## tetragonal Ga₃As₂Sb (I-4m2)
PBEsol results
Hill-averaged shear modulus GH: 36.97 GPa
E_Hill: 92.34 GPa
elastic stiffness c11: 117.0 GPa
elastic stiffness c12: 23.54 GPa
elastic stiffness c13: 43.76 GPa
elastic stiffness c33: 95.34 GPa

## rhombohedral Li₂NbOsO₆ (R-3)
PBEsol results
formation energy per atom: -1.99 eV/atom

## rhombohedral Y₂Sc₂Al₃N₇ (R-3m), +2.4% biaxial strain in the (0001) plane
PBE results
cell length a: 3.239 Å
lattice constant c: 53.37 Å
mass density: 4.589 g/cm³
⟨dNN⟩: 2.234 Å
distance from scandium to the closest atom in its first coordination shell: 2.270 Å
maximum first-shell bond length around scandium: 2.280 Å

## hexagonal YGaSn (P-62m)
PBEsol results
calculated energy gap: 0.00 eV

## orthorhombic Pb₂HfTiO₆ (Pmm2), -1% uniaxial strain along [010]
SevenNet-l3i5 (machine-learned potential) results
volume: 13.9 A^3/atom

## B2 NiAl (Pm-3m), +1.6% biaxial strain in the (111) plane
PBEsol results
volume: 12.0 A^3/atom
experimental value: unstrained NiAl (Pm-3m): volume 11.96 Å³/atom (diffraction)

## Be3ZnO3Se (Pm)
AM05 results
average electron effective mass: 0.35 mₑ

## hexagonal TaNbC₂ (P-6), +2.25% uniaxial strain along [0001], other dimensions held
PBE results
N(E) within ~0.4 eV of EF: 0.565 states/eV per atom
strain energy: 8.159 meV atom⁻¹
uniaxial stress (tension positive): 10.64 GPa

## trigonal ScTaSe₂Te₂ (P3m1), -2% uniaxial strain along [11-20]
PBE+D3(BJ) results
remark: doubtful: the k-mesh, or the interpolation on it, may be too coarse
N(E) within ~0.2 eV of EF: 0.637 states/eV per atom

## rock salt lanthanum monophosphide, +2.4% shear strain between [110] and [001]
AM05 results
remark: doubtful
N(E) within ~0.2 eV of EF: 0.118 states/eV per atom

## Mg3CdTe4 (P-43m), +2.25% shear strain between [001] and [110]
PBE results
strain energy: 0.967 meV atom⁻¹
shear stress τ: 0.396 GPa

## orthorhombic silicon(IV) oxide (C222₁), +1% biaxial strain in the (001) plane
r²SCAN results
remark: doubtful
strain along the (001) plane normal: 0.091 %

## rhombohedral CuZr (R-3m)
PBEsol results
volume: 17.4 A^3/atom

## orthorhombic K₃RbSeTe₄ (Imm2), -1.5% biaxial strain in the (001) plane, other dimensions held
PBE results
strain energy: 2.471 meV atom⁻¹
average in-plane stress (tensile positive): -0.475 GPa

## monoclinic FePdB (Cm), on the lattice of FeNiB
PBE results
⟨dNN⟩: 2.060 Å
average nearest-neighbor distance at the 15-coordinate Pd site: 2.496 Å

## monoclinic TiVO₄ (Pc), +1.5% uniaxial strain along [001]
MACE-MPA-0 (machine-learned potential) results
strain energy: 1.364 meV atom⁻¹
uniaxial stress (tension positive): 2.798 GPa

## In₄Ga₂Se₅S, sheet, +0.75% biaxial strain in its plane
PBEsol results
remark: doubtful
conduction band minimum below the vacuum level: 4.38 eV

## Ca2AlNbS6 (R3)
PBEsol results
remark: doubtful
average electron effective mass: 0.98 mₑ

## W2SeTe3 (P-6m2), P3m1 order with 15% unlike pairs
HSEsol results
calculated energy gap: 0.62 eV

## orthorhombic Al₃O₄ (Imma)
optB86b-vdW results
N(E) within ~0.4 eV of EF: 0.174 states/eV per atom

## AuCuSn2 (P-3m1), +0.8% biaxial strain in the (0001) plane
PET-MAD-S 1.6 (machine-learned potential) results
strain energy: 1.150 meV atom⁻¹
average in-plane stress (tensile positive): 1.109 GPa

## tetragonal PtCuAl₄ (P4/mmm), at 4 GPa
PBE results
cell length a: 4.169 Å
lattice constant c: 5.725 Å
mass density: 6.115 g/cm³
⟨dNN⟩: 2.514 Å
distance from aluminum to the closest atom in its first coordination shell: 2.507 Å
maximum first-shell bond length around aluminum: 2.948 Å

## cubic InFeO₃ (Pm-3m)
HSEsol results
maximum local spin moment: 4.006 μB

## copper
r²SCAN results
N(E) within ~0.2 eV of EF: 0.283 states/eV per atom
average electron speed at the Fermi level: 11.54 10⁵ m/s
Hill-averaged shear modulus GH: 57.30 GPa
E_Hill: 153.9 GPa
elastic stiffness c11: 200.9 GPa
elastic stiffness c12: 144.6 GPa
experimental value: shear modulus 46 GPa (298 K, annealed), Young's modulus 120 GPa (fcc), C11 176 GPa (single crystal, 0 K), C12 121 GPa (fcc, single crystal, 298 K)